According to r²SCAN, LiBiF6 [P42/m] has a crystal density of 4.21 g cm⁻³, a formation energy with respect to competing phases of 44 meV per atom and a cohesive energy of the solid of 3.45 eV per atom.
At the HSE06 level, monoclinic ZrO2 [P21/c] shows a theoretical energy gap of 5.2 eV. In experiments on ZrO2 (P21/c), the band gap is 5.83 eV (monoclinic, direct).
At the r²SCAN level, CFe6N [No. 149] shows a magnetization M of 1.8 μB/atom.
At the r2SCAN+rVV10 level, LuO2Rb [No. 166] shows a theoretical energy gap of 3.8 eV.
According to r²SCAN, AlFe4Si8 [No. 123] has a crystal density of 4.73 g cm⁻³, a formation energy with respect to competing phases of 87 meV per atom, a cohesive energy of the solid of 4.76 eV per atom and a N(E_F) of 0.19 per eV per atom.
At the HSE06 level, copper aluminum ditelluride [No. 33] shows a theoretical smallest direct band-gap energy E_g,dir of 2.27 eV. In the lab, CuAlTe2 (chalcopyrite, I-42d) shows a band gap of 2.06 eV (300 K).
At the r2SCAN+U level, Mo7O43P12 [No. 38] shows a crystal density of 3.37 g cm⁻³.
At the HSE06 level, AuLuTe2 [No. 33] shows a theoretical energy gap of 1.3 eV.
According to r2SCAN+rVV10, Br6K2Ru [No. 12] has an atomic volume of 29 Å3/atom.
According to PBE, AlBNb [No. 63] has a modulus of elasticity in shear of 122.6 GPa and an elastic modulus (E) of 300 GPa.
According to r2SCAN+U, AgCd2F14Ti2 [No. 4] has a crystal density of 4.34 g cm⁻³ and a formation energy with respect to competing phases of 13 meV per atom.
According to DD-r2SCANH with spin-orbit coupling, AuBaFTe [No. 129] has a difference between the lowest direct and fundamental band gaps (E_dir − E_g) in DD-r2SCANH of 0.00 eV.
At the HSE06 level, NaCl-type tin selenide shows an atomic volume of 27 Å3/atom. Measurements on it find a volume of 27.27 Å³/atom (diffraction).
According to r²SCAN, As2KO8Sb [No. 12] has a magnetization M of 0.0 μB/atom.
At the HSE06 level, Cs3F6La [No. 163] shows a theoretical smallest direct band-gap energy E_g,dir of 7.73 eV.
At the r²SCAN level, copper metavanadate [No. 65] shows a formation energy per atom of -2.1 eV per atom.